At the GGA-PBEsol level, MgZrGa6 [P4/mmm, No. 123] shows a volume of 17.0 Å³/atom.
According to HSE12s, SrMg2Ag4 [I4/mmm, No. 139] has a volume of 22.1 Å³/atom.
According to rev-vdW-DF2, YAsTe [P4/nmm] (at 3 GPa) has a volume of 23.9 Å³/atom.
At the GGA-PBEsol level, La2CrMoO8 [C2] (+2% uniaxial strain along [001]) shows a volume of 13.4 Å³/atom.
At the r2SCAN+D3(BJ) level, BiSbAlS4Br [Cm] (-1.6% biaxial strain in the (001) plane) shows a volume of 23.1 Å³/atom.
At the DFT-LDA level, CaZnAl2 [R-3m, No. 166] shows a volume of 20.4 Å³/atom.
According to MS-PBEl, L12 Ni3Ge (-3% biaxial strain parallel to (111)) has a volume of 10.6 Å³/atom.
According to DFT-LDA, RaAuSF [P4/nmm, No. 129] has a volume of 20.5 Å³/atom.
According to DFT-LDA, TiTeSe2S2 [P-1, No. 2] (+1.2% biaxial strain parallel to (100)) has a volume of 22.4 Å³/atom.
At the rev-vdW-DF2 level, MgYScIn [F-43m, No. 216] shows a volume of 24.4 Å³/atom.
According to sX-LDA, In4As2PSb [I-4] (-1% biaxial strain in the (001) plane) has a volume of 28.1 Å³/atom.
At the SevenNet-l3i5 (machine-learned potential) level, ZrZnGe2 [P4/nmm, No. 129] shows a volume of 17.6 Å³/atom.
According to GGA-PBEsol, Sn3Ge5 [Amm2] has a volume of 27.2 Å³/atom.
According to PET-OMat-S+D3(BJ) (machine-learned potential), 1T-HfSe2 [P-3m1] (-1% uniaxial strain along [0001]) has a volume of 24.1 Å³/atom.
At the r²SCAN level, BeCdSSe [Pmm2, No. 25] shows a volume of 20.9 Å³/atom.
In experiments on SiCl2 (C2/c), the volume is 30.35 Å³/atom (293 K, diffraction). According to SCAN+rVV10, SiCl2 [Pnma] has a volume of 26.9 Å³/atom.
According to PET-MAD-S 1.6 (machine-learned potential), K4SiCN4 [C2/m, No. 12] has a volume of 20.2 Å³/atom.
At the r2SCAN+D3(BJ) level, Nb2SnS2Se4 [P3m1, No. 156] shows a volume of 22.4 Å³/atom.
According to GGA-PBEsol, MgHgS2 [R-3m, No. 166] has a volume of 23.9 Å³/atom.
At the BEEF-vdW level, PtPdAgGa [Cmm2] shows a volume of 16.1 Å³/atom.
At the PET-OMAD-S+D3(BJ) (machine-learned potential) level, In3Ga2Al2As7 [R3m, No. 160] shows a volume of 24.3 Å³/atom.
According to MACE-MPA-0 (machine-learned potential), TaZn6Al [P4/mmm] has a volume of 15.2 Å³/atom.
According to GGA-PBEsol, LuNbS4 [C2/c, No. 15] has a volume of 20.2 Å³/atom.
When ZrSi (Cmcm) is measured, the volume is 17.49 Å³/atom (diffraction). According to GGA-PBEsol, ZrSi [Fm-3m, No. 225] has a volume of 19.1 Å³/atom.